First-principles data

compound & symmetry & system & observed & method & result \\
\hline
rock-salt PbS & Fm$\bar{3}$m, No. 225 & P = 4 GPa & PbS (Fm-3m) at ambient pressure: bulk modulus 52.9 GPa & PET-OMat-S (machine-learned potential) & compression modulus 66 GPa \\
LiAgS2 & Pnnm & - & - & mBJ & calculated direct band gap 1.079 eV \\
ordered Cd$_{0.5}$Zn$_{0.5}$SnO$_{2}$ & P4mm, No. 99 & P = 3 GPa & - & PBE+D3(BJ) & calculated VBM–CBM gap 0.29 eV \\
AgCrP$_{2}$Se$_{6}$ & - & sheet, +1.2% in-plane uniaxial strain perpendicular to the shortest lattice vector & - & DFT-HSE06 & calculated VBM–CBM gap 1.82 eV \\
Y$_{2}$FeGe$_{4}$O$_{12}$ & P$\bar{1}$, No. 2 & - & - & PBE+U & cell volume per atom 13.9 Å³/atom \\
InAl$_{2}$N$_{3}$ & Cmc2$_{1}$, No. 36 & ε_[001] = -0.75%, uniaxial & - & r2SCAN+rVV10 & conduction-band effective mass 0.26 m_0 \\
TiNbMo4 & P2/m & at 1.5 GPa & - & DFT-PBE & cell volume per atom 16.0 Å³/atom \\
wurtzite AlSb & - & - & AlSb (F-43m): shear modulus 33 GPa (polycrystal, 298 K); AlSb (zincblende, F-43m): Young's modulus 79.4 GPa (isotropic polycrystal average) & revPBE & Hill shear modulus 29.31 GPa; E$_{VRH}$ 72.99 GPa; elastic stiffness constant C$_{11}$ 90.33 GPa; elastic stiffness constant C$_{12}$ 30.47 GPa; elastic stiffness constant C$_{13}$ 21.30 GPa \\